DFT results

At the r2SCAN meta-GGA level, LuNi2 Laves phase (Fd-3m) shows a crystal density of 11.25 g/cm3, an average distance from each atom to its closest neighbor of 2.623 Å, an a of 7.015 Å and an average distance from the Lu site to its 16 nearest neighbors of 2.940 Å. In the lab, it shows a = 7.064 Å (diffraction).